First-principles data

| crystal | symmetry | system | method | result | observed |
|---|---|---|---|---|---|
| (10-12)-oriented NiAs-type CrTe surface | - | - | r2SCAN | workfunction 4.27 eV | - |
| NbO5P | P4_12_12 | - | r2SCAN | bulk modulus 104 GPa | - |
| In2MgSr2N4 | C2/m | - | r2SCAN | mass density 5.43 g cm⁻³; signed distance to the hull of all other phases (positive above) 71 meV/atom; cohesive energy of the solid 3.81 eV atom⁻¹; density of states at the Fermi level 0.01 per eV per atom | - |
| Al4B6O15 | R3 | - | r2SCAN | mass density 2.80 g cm⁻³; signed distance to the hull of all other phases (positive above) -7 meV/atom; cohesive energy of the solid 6.65 eV atom⁻¹ | - |
| Ga3YO6 | C2/c | - | r2SCAN | total magnetic moment per atom 0.00 μB per atom | - |
| CoSrP | I4_1md | - | r2SCAN | enthalpy of formation -0.68 eV atom⁻¹ | - |
| SrW4Ge | P-6m2 | - | r2SCAN | enthalpy of formation 0.63 eV atom⁻¹ | - |
| TiFe2O4 | C2/m | - | r2SCAN+U | total magnetic moment per atom 1.14 μB per atom | TiFe2O4 (spinel, Fd-3m): saturation moment per atom 0.0514 μB |
| MnP-type RhSb | - | - | r2SCAN+rVV10 | cell volume per atom 18.4 Å^3/atom | volume 18.26 Å³/atom (diffraction) |
| Ta2Mg3N4 | C2/m | - | r2SCAN | mass density 7.85 g cm⁻³; signed distance to the hull of all other phases (positive above) 56 meV/atom; cohesive energy of the solid 5.62 eV atom⁻¹; density of states at the Fermi level 0.22 per eV per atom | - |
| MoCrF7 | P2_1 | - | r2SCAN+U | total magnetic moment per atom 0.00 μB per atom | - |
| Ag2GaAlS4 | I-4 | - | HSE06 | total magnetic moment per atom 0.00 μB per atom | - |
| ZrZn2O4 | Cc | - | r2SCAN | cell volume per atom 11.8 Å^3/atom | - |
| In2NiV5 | I4/mcm | - | r2SCAN | total magnetic moment per atom 0.00 μB per atom | - |
| Ta2ZnN4 | Pmn2_1 | - | r2SCAN | total magnetic moment per atom 0.00 μB per atom | - |
| Bi2Se3 | Fddd | - | HSE06 | calculated smallest direct band-gap energy Eg,dir 1.07 eV | Bi2Se3 (tetradymite, R-3m): band gap 0.27 eV (298 K) |
| ThCr2Ge2 | I4/mmm | - | PBEsol | bulk modulus 123 GPa | - |
| TaCrScO7 | P-3m1 | - | r2SCAN+rVV10 | mass density 4.51 g cm⁻³; signed distance to the hull of all other phases (positive above) 155 meV/atom; cohesive energy of the solid 6.27 eV atom⁻¹ | - |
| (01-12)-oriented MoCrF6 surface | R-3 | - | r2SCAN+U | IP 7.79 eV | - |
| Sn | Im-3m | - | r2SCAN | enthalpy of formation 0.18 eV atom⁻¹ | Sn (gray, Fd-3m): formation enthalpy -0.5 kcal/mol, or -0.0217 eV/atom (298 K) |
| InCuGe2P4 | P-3m1 | - | r2SCAN+rVV10 | cell volume per atom 21.6 Å^3/atom | - |
| TiMnTe2 | P-3m1 | - | r2SCAN+rVV10 | enthalpy of formation -0.67 eV atom⁻¹ | - |
| YMnGeO5 | C2/c | - | HSE06 | calculated smallest direct band-gap energy Eg,dir 3.67 eV | - |
| TiBO3 | C2/c | - | r2SCAN+U | cell volume per atom 9.5 Å^3/atom | TiBO3 (R-3c): volume 9.42 Å³/atom (diffraction) |
| Sc2MgSiO6 | Pbcm | spin-unpolarized | r2SCAN+U | cell volume per atom 10.9 Å^3/atom | - |
| AlFeRh2 | P4/mmm | - | r2SCAN | bulk modulus 217 GPa | - |
| Y2MnNiSi2 | P21/m | double counting: fixed, kelvin: 600 | r2SCAN+DMFT at 600 K with a fixed double counting | smaller of the magnetic-ion shares of the valence and conduction band edge states in DMFT, taken as 0 when no gap exists or a wide band sets it 0.00 % | - |
| Ge2WO7 | P21 | - | r2SCAN+rVV10 | cell volume per atom 10.2 Å^3/atom | - |
| TiHfSbSe6 | C2/m | - | r2SCAN+rVV10 | total magnetic moment per atom 0.00 μB per atom | - |
| Zr2SbAsTe2 | Pmmn | - | r2SCAN | enthalpy of formation -0.95 eV atom⁻¹ | - |
| ZrC2N4 | Aea2 | - | r2SCAN+rVV10 | calculated energy band gap 0.84 eV | - |
| Hf3CrN5 | P-1 | - | r2SCAN | enthalpy of formation -1.60 eV atom⁻¹ | - |